Calculated properties

formula & method & unit-cell edge length a [angstrom] & unit-cell parameter c [angstrom] & lab value \\
\hline
hexagonal lanthanum oxide & optB88-vdW & 3.937 & 6.131 & a = 3.93, c = 6.139 Å (powder X-ray diffraction) \\